GGA-PBEsol run on Hf3NiC (Cmcm) finished: volume per atom = 15.7 A^3/atom
mBEEF run on RaPtBr3Cl3 (Cm) finished: volume per atom = 31.9 A^3/atom
r²SCAN run on Ag4Pd2InSb (Immm) finished: volume per atom = 18.1 A^3/atom
WC run on Cs3KTe2Cl8I4 (P-4m2) finished: volume per atom = 35.7 A^3/atom
r2SCAN+D3(BJ)-ATM run on Li3AcP2 (P-3m1) finished: volume per atom = 18.8 A^3/atom
r²SCAN run on TaNbAs4 (P2/m) finished: volume per atom = 18.1 A^3/atom
PET-OMat-S (machine-learned potential) run on Nb5Fe (C2/m) finished: volume per atom = 17.1 A^3/atom
r²SCAN run on γ′-NbCo3 finished: volume per atom = 11.7 A^3/atom
PET-OMat-S (machine-learned potential) run on PtCd3Ag (Cm) finished: volume per atom = 19.1 A^3/atom
SevenNet-0+D3(BJ) (machine-learned potential) run on scheelite-type ScVO4 (I41/a) finished: volume per atom = 10.6 A^3/atom [experiment: ScVO4 (I41/amd): volume = 11.79 Å³/atom (296 K, diffraction)]
r2SCAN+D4 run on AgHgSI (P212121) finished: volume per atom = 29.3 A^3/atom [experiment: AgHgSI (Pmma): volume = 29.06 Å³/atom (diffraction)]
r²SCAN run on BaPdGa (P213) finished: volume per atom = 27.3 A^3/atom
GGA-PBEsol run on PrZnSbO (P4/nmm) finished: volume per atom = 19.7 A^3/atom
r²SCAN run on TaPt2Se3Te3 (Cm) finished: volume per atom = 26.6 A^3/atom
GGA-PBEsol run on YLu3Si4 (Cm) finished: volume per atom = 19.8 A^3/atom
r2SCAN+D3(BJ) run on HfMoGe (Pnma) finished: volume per atom = 16.9 A^3/atom
r²SCAN run on Al3Ga2NP4 (Imm2) finished: volume per atom = 18.1 A^3/atom
PET-MAD-S 1.6+D3(BJ) (machine-learned potential) run on CsNaGeF6 (C2) finished: volume per atom = 18.6 A^3/atom
r²SCAN run on Mg2ZnCdTeSe3 (Cm) finished: volume per atom = 27.6 A^3/atom
r²SCAN run on RbSrSb (P4/nmm) finished: volume per atom = 46.1 A^3/atom
r²SCAN run on Rb3Na6SbAs2O12 (I222) finished: volume per atom = 16.1 A^3/atom
HSE run on CsK2AsO4 (I-42m) finished: volume per atom = 20.5 A^3/atom
PET-OMat-S (machine-learned potential) run on Ag2AlGaSSe3 (P1) finished: volume per atom = 24.5 A^3/atom
r²SCAN run on NiTi (I4/mmm) finished: volume per atom = 13.4 A^3/atom [experiment: NiTi (P21/m): volume = 13.68 Å³/atom (diffraction)]